First-principles data

LDA predicts that MoPt in Pmma, #51 has an average volume per atom of 14.7 Å³ per atom.
optPBE-vdW predicts that TaS2 (tantalum(IV) sulfide) in R-3m, #166 (-2.4% axial strain in the [1-100] direction) has an average volume per atom of 20.3 Å³ per atom. In the lab, unstrained TaS2 (Fmm2) shows a volume of 35.06 Å³/atom (diffraction).
MACE-MPA-0 (machine-learned potential) gives NbW3Al4 in Pm, #6 a formation energy per atom of -0.09 eV/atom.
MACE-MPA-0 (machine-learned potential) gives SrPbO3 (strontium plumbate) in I4/mcm, #140 a formation energy per atom of -1.86 eV/atom. Measurements on SrPbO3 (Pnma) find a formation enthalpy of -949.4 kJ/mol (powder, 298.15 K, isoperibol solution calorimetry in 6M HCl).
r2SCAN+rVV10 predicts that SnBiO2I in I4mm, #107 has a frequency of the lowest Γ-point optical mode (negative values denote imaginary frequencies) of 65.23 cm^-1, a lattice thermal conductivity (κ_xx + κ_yy + κ_zz)/3 at 300 K of 3.932 W/(m K), a phonon thermal conductivity κ_ph in the plane normal to c at 300 K of 5.408 W/(m K), a lattice thermal conductivity κ_L along c at 300 K of 0.979 W/(m K) and a mean phonon thermal conductivity κ_ph at 300 K, excluding phonon-isotope scattering of 3.940 W/(m K).
MACE-MPA-0 (machine-learned potential) gives Ni2In in Fd-3m, #227 a formation energy per atom of -0.03 eV/atom.
LDA gives CsPbCO3F in P-6m2, #187 (+1.5% isotropic strain within the (0001) plane) an average volume per atom of 17.1 Å³ per atom. In the lab, unstrained CsPbCO3F (P-6m2) shows a volume of 18.35 Å³/atom (293 K, diffraction).
r²SCAN gives GaAl2P2As in Imm2 a frequency of the lowest Γ-point optical mode (negative values denote imaginary frequencies) of 99.98 cm^-1, a lattice thermal conductivity (κ_xx + κ_yy + κ_zz)/3 at 300 K of 40.73 W/(m K) and a mean phonon thermal conductivity κ_ph at 300 K, excluding phonon-isotope scattering of 41.35 W/(m K).